bismuth manganite (BiMnO$_{3}$) (C2/c) by LDA -> m$_{spin}$(Mn) 3.35 Bohr magnetons [observed: BiMnO3 (monoclinic perovskite, C2): ordered moment = 3.2 μB (for Mn, 20 K, neutron powder diffraction)]
rocksalt palladium hydride by r2SCAN0 -> isotropic modulus of rigidity 42.6 GPa, E (polycrystalline average) 119 GPa, ν$_{iso}$ 0.398, elastic constant C$_{11}$ 222 GPa, elastic constant C$_{12}$ 182 GPa, elastic constant C$_{13}$ 182 GPa
thiospinel manganese thiochromite by r2SCAN -> m$_{spin}$(Mn) 4.14 Bohr magnetons, m$_{spin}$(Cr) 2.79 Bohr magnetons [observed: ordered moment = 4.7 μB (powder, for Mn, 4.2 K, neutron diffraction), ordered moment = 3 μB (for Cr, at 4.2 K, by neutron diffraction)]
huntite-type gadolinium iron borate by HSE06 -> a-axis lattice constant 9.551 angstrom, c 7.610 angstrom [observed: a = 9.52, c = 7.544 Å (297 K, diffraction)]
geversite (platinum diantimonide) by HSEsol -> average volume per atom 22.0 Å³ per atom [observed: volume = 22.28 Å³/atom (diffraction)]
Ru₂CeSi₂ (I4/mmm) by vdW-DF2 -> magnetization M 0.19 μB/atom
diiron arsenide (Fe$_{2}$As) (P4/nmm) by r2SCAN -> m$_{spin}$(Fe) 2.94 Bohr magnetons [observed: ordered moment = 2.05 μB (Cu2Sb type, for Fe, M(II) site)]
Cr3Si (Pm-3n) by r2SCAN -> E$_{form}$ -0.16 eV/atom [observed: formation enthalpy = -30 kcal/mol (298 K)]
YNiGe$_{3}$ (Cmmm) by rVV10 -> average volume per atom 18.8 Å³ per atom
macedonite (lead titanate) by PBE0 -> E$_{form}$ -2.40 eV/atom [observed: formation enthalpy = -1191 kJ/mol, or -2.468 eV/atom (single crystal, 298 K, Knudsen effusion mass spectrometry with DSC heat capacities)]
magnesium oxide (MgO) by r2SCAN -> isotropic modulus of rigidity 138 GPa, E (polycrystalline average) 326 GPa, elastic constant C$_{11}$ 319 GPa, elastic constant C$_{12}$ 95.9 GPa, elastic constant C$_{13}$ 95.9 GPa, elastic constant C$_{33}$ 319 GPa [observed: shear modulus = 130 GPa, Young's modulus = 320 GPa (cubic), C11 = 291 GPa (single crystal), C12 = 95.08 GPa (NaCl type, single crystal, 298 K, adiabatic)]
Th3P4-type La$_{3}$Te$_{4}$ by r2SCANh -> calculated energy gap 0.00 eV
Ta2NiS5 (Cmcm) by RPBE (remark: it relaxed far from the starting structure) -> average volume per atom 26.2 Å³ per atom
TaPt$_{3}$ (P2$_{1}$/m) by PBEsol -> E$_{form}$ -0.74 eV/atom
P2Se5 (P21/c) by revTPSS -> E$_{form}$ -0.03 eV/atom
alpha-strontium phosphate (R$\bar{3}$m) by PBE0 -> K$_{0}$ 90 GPa [observed: bulk modulus = 89.5 GPa (powder, room-temperature synchrotron XRD in multianvil press to 20 GPa)]